Simulation summary

r²SCAN predicts that orthorhombic Ni₃IrPt₆B (Cmcm) has a V/N of 13 Å³ per atom.

r²SCAN+rVV10 gives Rb2SnTe3 (C2/m) a V/N of 43 Å³ per atom.

r²SCAN gives cubic Zr₄Ni₂O (Fd-3m) a V/N of 16 Å³ per atom.

r²SCAN+rVV10 predicts that cubic Na₂HgIn (F-43m) has a V/N of 23 Å³ per atom.

r²SCAN predicts that tetragonal K₅Ba₃Bi₄Hf₄O₂₄ (P-42m) has a V/N of 14 Å³ per atom.

r²SCAN+U predicts that triclinic Ni₉O₁₄ (P-1) has a V/N of 9 Å³ per atom.

r²SCAN gives Mn9Al (P4/m) a V/N of 14 Å³ per atom.

r²SCAN+rVV10 predicts that BeSb2 (C2/c) has a V/N of 26 Å³ per atom.

r²SCAN predicts that TlLu7Ge4O20 (P-1) has a V/N of 14 Å³ per atom.

PBEsol predicts that orthorhombic SrIr₂BeB (Fdd2) has a V/N of 16 Å³ per atom.

r²SCAN gives trigonal WMo₂Fe₃Ge₃ (P3m1) a V/N of 15 Å³ per atom.

r²SCAN gives tetragonal KPd₄Se₂F₄ (P-42m) a V/N of 19 Å³ per atom.

r²SCAN gives orthorhombic Y₃NbO₇ (C222₁) a V/N of 13 Å³ per atom.

r²SCAN predicts that beta-Ba₂TiO₄ has a V/N of 18 Å³ per atom. In the lab, Ba2TiO4 (P21/c) shows a volume of 17.61 Å³/atom (diffraction).

r²SCAN predicts that monoclinic EuZn₇Ni₈(CN)₃₂ (C2) has a V/N of 17 Å³ per atom.

r²SCAN gives triclinic CuTaO₃ (P-1) a V/N of 13 Å³ per atom.